Task: estimate the r2SCAN result for Ba5Sb4 (Cmce, orthorhombic).
Answer: atomic volume 41.6 A^3/atom

As measured, Cu3V2O8 (P21/c) has a volume of 11.40 Å³/atom (diffraction).
Q: What does r2SCAN+U give for pseudolyonsite (Cu3V2O8)?
A: The atomic volume is 11.5 A^3/atom.

In experiments on GaP (F-43m), the volume is 20.24 Å³/atom (diffraction).
Task: estimate the r2SCAN+rVV10 result for zinc blende GaP (F-43m, cubic).
Answer: atomic volume 20.1 A^3/atom

Task: estimate the r2SCAN result for NbCuGa (Amm2, orthorhombic).
Answer: atomic volume 14.4 A^3/atom